Experiment gives unstrained InS (orthorhombic, Pnnm) a smallest direct gap of 2.58 eV (single crystal, 10 K, optical absorption). At the WC level, orthorhombic InS in Pnnm (+1.5% axial strain in the [001] direction) shows a calculated smallest direct gap of 1.634 eV. At the SevenNet-l3i5 (machine-learned potential) level, tetragonal IrPtNi₃Al₅ in P4mm ((001)-plane biaxial strain: +1.2%) shows a volume of 13.0 Å³/atom. According to DFT-PBEsol, GdOCl in P4/nmm (+3% uniaxial strain along [001]) has a largest spin moment on one atom of 6.780 μB, an energy relative to the unstrained cell of 2.239 meV/atom and a uniaxial stress, positive in tension of 1.446 GPa. According to rev-vdW-DF2, trigonal WVS₂Se₂ in P3m1 has a density of states within about 0.2 eV of the Fermi level of 0.542 states/eV per atom.